Cs2SnSe3 (space group C2/m) by r2SCAN+rVV10 => volume per atom 39.3 A^3/atom; vs experiment: volume 41.20 Å³/atom (diffraction)
hexagonal Fe7C3 by r2SCAN => computed band gap 0.00 eV